Simulation summary

Task: estimate the MACE-MPA-0 (machine-learned potential) result for HfV2Te4 in Cm.
Answer: bulk modulus K 43 GPa

Task: estimate the PET-OMat-S (machine-learned potential) result for monoclinic AgCu4NiAl2 in Pm.
Answer: ΔEf -0.17 eV per atom

Task: estimate the r²SCAN-L result for hexagonal HgScAu in P-62m (remark: doubtful: it includes the strain energy of another functional's geometry).
Answer: ΔEf -0.44 eV per atom

Q: What does r²SCAN+rVV10 give for rhombohedral Hg3Zn2STe4 in R3m?
A: The volume per atom is 30.2 Å3/atom.

Q: What does HSE06+D3 give for trigonal Se in P3121?
A: The volume per atom is 29.6 Å3/atom.
In the lab, it shows a volume of 26.10 Å³/atom (diffraction).

Task: estimate the DFT-r2SCAN result for cubic LaAgZn2 in Fm-3m.
Answer: ΔEf -0.26 eV per atom

Q: What does HSE06+D3 give for trigonal Ga5Al3TeSe7 in P3m1 (at 1.5 GPa)?
A: The effective mass of electrons is 0.48 m0.

Q: What does HSE06+D3(BJ) give for C10H10Br4 in P21/c (at 4 GPa)?
A: The calculated Eg is 3.56 eV.

Task: estimate the DFT-PBEsol result for tetragonal Sr2Cu2HgO2Se2 in I4/mmm.
Answer: density 6.966 g/cm3, mean nearest-neighbor separation 2.442 Å, cell parameter a 4.321 Å, lattice parameter c 17.70 Å and average Hg-site bond length (4 nearest neighbors) 2.160 Å

Task: estimate the MACE-MPA-0 (machine-learned potential) result for hexagonal CaAl2Bi2 in P63/mmc (in the unit cell of CaIn2Bi2).
Answer: bulk modulus K 20 GPa

Q: What does SevenNet-0 (machine-learned potential) give for orthorhombic TlNbF8 in Amm2 (remark: without LO-TO splitting)?
A: The highest-frequency Γ mode without LO–TO splitting is 697 cm^-1.

Task: estimate the DFT-PBEsol result for Mg2GeO4 in Fd-3m.
Answer: volume per atom 10.1 Å3/atom
Experiment gives Mg2GeO4 (Fd-3m) a volume of 10.01 Å³/atom (diffraction).

Task: estimate the MACE-MPA-0 (machine-learned potential) result for orthorhombic RuP4 in C2221.
Answer: bulk modulus K 144 GPa

Q: What does HSE12s give for orthorhombic Pb2FeTaO6 in Pmm2 (+2% axial strain along [001] at fixed cross-section) (remark: not the ground state)?
A: The calculated Eg is 2.94 eV.

Q: What does SevenNet-0 (machine-learned potential) give for Au2CdSiSe4 in I-42m (remark: without LO-TO splitting)?
A: The highest-frequency Γ mode without LO–TO splitting is 360 cm^-1.

Task: estimate the DFT-PBEsol result for tetragonal Mg4Pt3In in P4/mmm.
Answer: ΔEf -0.64 eV per atom

Q: What does SOGGA give for hexagonal Sc2Hf3Fe in P63/mmc?
A: The DOS near EF (about ±0.4 eV) is 1.445 states/eV per atom.

Task: estimate the PET-OMat-S (machine-learned potential) result for γ′-Ni3Al (+1.6% axial strain along [111] at fixed cross-section).
Answer: strain-induced change in total energy 3.051 meV/atom and uniaxial tensile stress (negative in compression) 5.322 GPa

Q: What does PET-OMAD-S (machine-learned potential) give for orthorhombic InAl4AsSb4 in Imm2?
A: The min. optical phonon freq. at Γ (imag. as negative) is 46.92 cm^-1.

Task: estimate the WC result for rhombohedral CrFe3 in R-3m.
Answer: volume per atom 11.0 Å3/atom

Q: What does MACE-MPA-0 (machine-learned potential) give for orthorhombic Hf2TiSiO8 in Cmm2?
A: The volume per atom is 10.9 Å3/atom.

Q: What does DFT-r2SCAN give for Pr2Zr2O5S2 in I4/mmm (remark: doubtful: the cell isn't fully relaxed)?
A: The maximum local spin moment is 1.872 μ_B.

Q: What does DFT-PBEsol give for trigonal Mn3Co4Sn2 in P-3m1?
A: The ΔEf is -0.03 eV per atom.

Task: estimate the DFT-HSE06 result for Ba2Cu2PAs in P-6m2 (+1.5% biaxial strain in the (10-10) plane).
Answer: DOS near EF (about ±0.2 eV) 0.034 states/eV per atom